YGa3Al2 (P-3m1), (11-20) surface, 6.8 Å film by r2SCAN+SOC => work function φ 3.89 eV
Co1 Fe5 Mn2 (R3m, No. 160) by MEAM (force field) => volume 11.8 Å3/atom
Cl4 F1 Ti1 Tl2 (P4/mmm, No. 123), neutral fluorine vacancy, 32 atoms per supercell by PBEsol => density of states within about 0.4 eV of the Fermi energy 0.425 states/eV per atom, spin polarisation in the vicinity of the Fermi level 97.21 %, total magnetic moment per cell 5 μB, maximum local spin moment 0.939 μB
Sr3BiO6 (R-3) by HSE06 => density of states within about 0.4 eV of the Fermi energy 0.870 states/eV per atom
Ta3Pd (Cmmm), (100) surface, 3.4 Å film by r2SCAN+SOC => E_surf 2.73 J m-2
Bi1 Pd4 Pt1, slab cut parallel to the (010) plane, around 8 Å in thickness, indices relative to the ordered structure's axes, outermost Pd exchanged for Zn by HSE12 (remark: doubtful) => work function φ 3.98 eV
Na3SbCo2O6 (C2/m) by PET-OMat-S (machine-learned potential) (remark: doubtful: the cell is unstable against strain in DFT) => Voigt–Reuss–Hill shear modulus 58.08 GPa, VRH-averaged elastic modulus E 145.4 GPa, νH 0.252, longitudinal sound velocity vl (polycrystalline) 5.988 km s⁻¹, polycrystalline transverse sound velocity 3.449 km s⁻¹, Debye temperature from elastic wave velocities 505.6 K
YCuOSe (P4/nmm), Pd substituting for Cu, 1 in 8 by PBEsol => substitution energy 0.38 eV
Au4 Cu1 (I4/mmm, No. 139), (101) slab, 5.7 Å thick layer by HSE06 (remark: doubtful: it includes the strain energy of another functional's geometry) => E_surf 0.85 J m-2 [experiment: Cu0.2Au0.8 (alloy): mean surface energy = 1.14 J/m² (1123 K)]
Al3NP2 (P63mc), neutral Al vacancy (next to 1 N), 48-atom cell by PBE0 (remark: doubtful) => total magnetic moment per cell 0.500 μB, maximum local spin moment 0.074 μB
Ba3In2Ge2 (Immm), (100) surface, 6.7 Å film by HSE06 => work function φ 2.67 eV
Br4 Cs2 I2 Pd1 (I4/mmm, No. 139), substitutional tellurium on the bromine site, substituted fraction x = 1/16 by PBEsol (remark: doubtful) => substitution energy 1.36 eV
Mn3 Ni8 Sc1 (P3m1, No. 156), substitutional molybdenum on the manganese site (next to 3 Mn, 12 Ni and 1 Sc), substituted fraction x = 1/9 by PBEsol (remark: doubtful) => density of states within about 0.4 eV of the Fermi energy 1.002 states/eV per atom, spin polarisation in the vicinity of the Fermi level -27.52 %, total magnetic moment per cell 36.57 μB, maximum local spin moment 3.654 μB
Ni1 P1 S1 (Pca21, No. 29) by optB88-vdW => density of states within about 0.4 eV of the Fermi energy 0.576 states/eV per atom
Ag1 Au1 (P-3m1, No. 164) by r2SCAN => formation energy per atom -0.03 eV atom⁻¹ [experiment: Ag0.5Au0.5 (alloy, Fm-3m): formation enthalpy = -0.95 kcal/mol (solid solution)]
Au2 In1 Sn1, slab cut parallel to the (11-20) plane, around 8 Å in thickness, indices relative to the ordered structure's axes, outermost In exchanged for Al by HSE03 => density of states within about 0.2 eV of the Fermi energy 0.255 states/eV per atom
Ag2 Ru1 Zn5 (Fmmm, No. 69), neutral silver vacancy, 32 atoms per supercell, pure elements as reference by HSE06 (remark: doubtful: it includes the strain energy of another functional's geometry) => E_form 0.38 eV
CoPt4Pd (P4/mmm) by PET-OMat-S (machine-learned potential) => volume 14.8 Å3/atom
Mo1 Te2 (P21/m, No. 11), 2D sheet, layer number N = 1 by rev-vdW-DF2 => work function φ 4.68 eV [experiment: Mo1 Te2 (1T' (monoclinic), P21/m): work function = 4.5 eV (film, UPS)]
Ag2CuSnS4 (I-4) by r2SCAN => formation energy per atom -0.33 eV atom⁻¹
Co5 Nb1 Sc4 (P4/mmm, No. 123), (110) slab, 8.7 Å thick layer by r2SCAN => average nearest-neighbor distance ⟨dNN⟩ 2.596 angstrom, slab thickness between the outermost nuclei 6.805 angstrom, minimum nearest-neighbour distance 2.409 angstrom
N4 V1 W3 (Imm2, No. 44) by SevenNet-l3i5 (machine-learned potential) => frequency of the lowest Γ-point optical mode (negative values denote imaginary frequencies) 48.75 1/cm
Ag1 Au2 Mg3 Y3 (P-62m, No. 189) by PBEsol => density of states within about 0.4 eV of the Fermi energy 0.775 states/eV per atom
Mo5 Ta1 W4 (P4/mmm, No. 123) by PBEsol (remark: doubtful) => density of states within about 0.2 eV of the Fermi energy 0.580 states/eV per atom
Si7C (I-42m) by DD-RSH-CAM => calculated maximum gap around the Fermi energy 0.852 eV, calculated ε(lowest unoccupied) − ε(highest occupied) 0.852 eV
Ge3 Nb1 Si1 Ti1 (C2, No. 5), (100) slab, 6.4 Å thick layer by r2SCAN+SOC => density of states within about 0.2 eV of the Fermi energy 0.503 states/eV per atom
Mo5 W4 (I4/mmm, No. 139) by r2SCAN => density of states within about 0.4 eV of the Fermi energy 0.544 states/eV per atom
Ge8 Si3 Sn3 (P1, No. 1), substitutional indium on the silicon site (next to 4 Ge), substituted fraction x = 1/6 by r2SCAN => unit cell dimension a 4.105 angstrom, b-axis length 7.155 angstrom, length of lattice vector c 12.51 angstrom, mean dopant–neighbour distance over the 4 closest atoms 2.606 angstrom, ΔV_atom/V_atom 1.969 %
Ca3 Pd2 Sn3 (C2/m, No. 12), (010) slab, 4.6 Å thick layer by HSE12s => work function φ 3.44 eV
H1 K1 Na1 P1 (P3m1, No. 156) by r2SCAN => Voigt–Reuss–Hill shear modulus 9.76 GPa, VRH-averaged elastic modulus E 25.05 GPa, elastic tensor component C11 48.23 GPa, elastic tensor component C12 19.58 GPa, elastic tensor component C13 4.18 GPa, elastic tensor component C33 31.01 GPa
In4Ga2Te3Se3 (P3m1), Bi substituting for Te (site 3 of 3), 1 in 9 by r2SCAN+rVV10+SOC (remark: doubtful: it includes the strain energy of another functional's geometry) => substitution energy 1.38 eV
Al2 Au5 Zn2 (C2/m, No. 12), (110) slab, 8.2 Å thick layer by TM (remark: doubtful: it includes the strain energy of another functional's geometry) => E_surf 1.36 J m-2